[PBE+D3(BJ)] monoclinic AlB3N2P2 (space group Cm, no. 8) (remark: doubtful): m_h* (harmonic average over directions) = 0.641 m₀
[LDA] 1T-VTe2 (space group P-3m1, no. 164), 2D form, 3 layers: net magnetization = 0.0 Bohr magnetons per atom
[PET-MAD-S 1.6+D3(BJ) (machine-learned potential)] ordered Bi2Te1.5S1.5, 2D form: formation energy per atom = -0.3 eV atom⁻¹
[PBE] AlB2-type VB2(11-20) surface, 9.0 Å film: specific surface energy = 3.1 J/m2
[r²SCAN] MgZnSnGeO6 (space group R3): formation energy per atom = -2.0 eV atom⁻¹
[PBEsol] orthorhombic FeNi3(100) surface (space group Pmmn, no. 59), 8.0 Å film: WF = 5.2 eV
[SevenNet-l3i5 (machine-learned potential)] Ta2ReRu (space group Fm-3m): cell volume per atom = 16 Å³ per atom
[PET-MAD-S 1.6 (machine-learned potential)] monoclinic Pb6S3Se2Te (space group C2/m, no. 12): bulk elastic modulus = 37 GPa
[r²SCAN] Pt, (001) surface slab, about 10 Å thick: near-Fermi-level density of states (DOS, window half-width ≈ 0.2 eV) = 1.736 states/eV per atom
[PBEsol] orthorhombic ordered Hf0.5Ti0.5Ge (space group Amm2, no. 38): cell volume per atom = 17 Å³ per atom
[PBEsol] tetragonal ThGe2(110) surface (space group I4_1/amd, no. 141), 4.3 Å film: specific surface energy = 1.1 J/m2
[optB88-vdW] rhombohedral ordered GaTe0.5Se0.5 (space group R3m, no. 160), 2D form, 3 layers: calculated band gap = 0.5 eV; vs lab value: GaTe0.5Se0.5 (alloy, monoclinic, C2/m): band gap 1.8 eV (nanostructure, photoluminescence)
[PBE] Co2NiSn2S2 (space group C2/m) (remark: doubtful): cell volume per atom = 17 Å³ per atom
[PBE] NiAs-type MoN(10-10) surface (space group P6_3/mmc, no. 194), 10.0 Å film: near-Fermi-level density of states (DOS, window half-width ≈ 0.2 eV) = 0.736 states/eV per atom
[PBEsol] orthorhombic HfSiO4 (space group Fmmm, no. 69): formation energy per atom = -3.1 eV atom⁻¹; vs lab value: HfSiO4 (I41/amd): formation enthalpy -2050 kJ/mol (powder, 298 K, drop solution calorimetry)
[rev-vdW-DF2] monoclinic Cu3Pt(100) surface (space group P2/m, no. 10), 12.6 Å film: near-Fermi-level density of states (DOS, window half-width ≈ 0.2 eV) = 0.436 states/eV per atom